Pb2ZrHfO6 in P4mm
functional: GGA-PBE
a-axis lattice constant: 4.155 Å
cell length c: 8.534 Å
density: 8.792 g/cc
⟨d_NN⟩: 2.153 Å
shortest O–X distance (X in the first shell): 1.979 Å
maximum distance from O to its first-shell neighbors: 2.253 Å

Ti3Hf2C2N3 in Imm2
functional: MACE-MPA-0 (machine-learned potential)
incompressibility: 274 GPa

Ir2PtRuSi4 in Pm
functional: vdW-DF-C09
DOS within ~0.2 eV of E_F: 0.339 states/eV per atom

GeSc4Te7 in P-3m1
functional: vdW-DF-cx
computed smallest direct gap: 1.011 eV

LiZnPS4 in I-4, -4.5% (001) biaxial strain
functional: DFT-LDA
computed smallest direct gap: 2.671 eV

HfZrO4 in Pc, at 7.5 GPa
functional: GGA-PBEsol
a-axis lattice constant: 5.006 Å
b: 5.193 Å
cell length c: 5.120 Å
density: 8.416 g/cc
⟨d_NN⟩: 2.053 Å
shortest Hf–X distance (X in the first shell): 2.030 Å

InGa2Al3N6 in Pm
functional: MACE-MPA-0 (machine-learned potential)
lowest Γ-point phonon frequency excluding acoustic modes (imaginary reported as negative): 96.48 1/cm

GeSi5N8 in Pm, -2.4% biaxial strain in the (010) plane, other dimensions held
functional: HSE06@PBE
computed smallest direct gap: 5.890 eV

VMn3O8 in R-3m
functional: DFT-LDA
net spin moment: 0.8 μB per atom

SnSi5Ge5C in Pm, uniaxial strain ∥ [100]: -2%
functional: GFN1-xTB (tight binding)
DOS within ~0.4 eV of E_F: 0.150 states/eV per atom
energy relative to the unstrained structure: 2.582 meV/atom
uniaxial stress (+ tensile, − compressive): -1.960 GPa

klockmannite CuSe in P63/mmc
functional: TPSS
DOS within ~0.4 eV of E_F: 0.326 states/eV per atom

WMoTe4, freestanding sheet, +0.5% in-plane biaxial strain
functional: RPBE
valence band maximum below the vacuum level: 4.7 eV

In5As4Sb in I-4m2, +1.5% shear strain between [100] and [001]
functional: MACE-MPA-0+D3(BJ) (machine-learned potential)
energy relative to the unstrained structure: 0.608 meV/atom
τ: 0.435 GPa

K4AgAuBi2 in C2/m, -1% (100) biaxial strain
functional: PBE+D3(BJ)
computed smallest direct gap: 1.270 eV

In3GaSe3S in P3m1, -1.6% biaxial strain in the (0001) plane
functional: PET-OMAD-S+D3(BJ) (machine-learned potential)
energy relative to the unstrained structure: 4.019 meV/atom
average in-plane normal stress (+ tensile, − compressive): -1.595 GPa

LaNbO4 in Pmc21
functional: MACE-MPA-0 (machine-learned potential)
mean atomic volume: 14 Å³ per atom
expt.: LaNbO4 (C2/c): volume 13.95 Å³/atom (diffraction)

thortveitite-type Cd2As2O7 in C2/m
functional: GGA-PBE
directionally averaged hole effective mass (harmonic mean): 1.709 mₑ

SiGe in Ama2, applied [001]–[010] shear of +4.5%
functional: Tersoff (force field)
energy relative to the unstrained structure: 9.199 meV/atom
τ: 3.068 GPa

Hf3TiNb2N6 in P-3m1
functional: PET-OMat-S (machine-learned potential)
G_VRH: 128.9 GPa
aggregate Young's modulus Y (VRH): 332.8 GPa
elastic stiffness coefficient c11: 429.7 GPa
elastic stiffness coefficient c12: 172.4 GPa
elastic stiffness coefficient c13: 202.4 GPa
elastic stiffness coefficient c33: 374.5 GPa

Al2PAs in P3m1, at 1.5 GPa
functional: GW (G0W0@PBEsol)
computed smallest direct gap: 2.594 eV

K2AuAs in Cmcm, (001) plane strained biaxially by +2%, remaining dimensions unchanged
functional: GGA-PBEsol
electron band mass: 0.28 mₑ

ZrSn3C4 in P-43m, uniaxial strain ∥ [001]: +1%
functional: DFT-LDA
remark: doubtful
directionally averaged hole effective mass (harmonic mean): 0.705 mₑ

Sr3AsBi in Pm-3m, at 3 GPa
functional: GGA-PBEsol
mean atomic volume: 36 Å³ per atom

Ru3HgC in Pm-3m, on the lattice of Fe3HgC
functional: GGA-PBE
lowest Γ-point phonon frequency excluding acoustic modes (imaginary reported as negative): 88.80 1/cm

B1 MgTe, uniaxial strain ∥ [111]: -1%
functional: PBE+D3(BJ)
a-axis lattice constant: 5.864 Å
density: 5.005 g/cc
⟨d_NN⟩: 2.932 Å
shortest Te–X distance (X in the first shell): 2.932 Å
maximum distance from Te to its first-shell neighbors: 2.932 Å
strain averaged over the two transverse directions: 0.252 %
expt.: unstrained MgTe (wurtzite, P63mc): density 3.85 g/cm³

Pd2SeTe, freestanding sheet
functional: GGA-PBEsol
remark: doubtful
electron work function: 4.7 eV

Li2NbBiO6 in R3, R3 configuration, 50% heteroatomic pairs
functional: GGA-PBE
mean atomic volume: 12 Å³ per atom

NbMo in Cmmm
functional: r²SCAN
DOS within ~0.2 eV of E_F: 0.620 states/eV per atom
average v_F: 7.674 10⁵ m/s

K3P in P63/mmc
functional: PBE+D3
computed band gap E_g: 0.2 eV

Ru7Co in Im-3m
functional: GGA-PBEsol
remark: doubtful
enthalpy of formation: 0.6 eV per atom

VSi5C6 in P3m1, spin polarization neglected
functional: DFT-LDA
DOS within ~0.4 eV of E_F: 0.184 states/eV per atom

Sc3In2GaSe6Te3, freestanding sheet
functional: GGA-PBEsol
remark: doubtful
valence band maximum below the vacuum level: 5.3 eV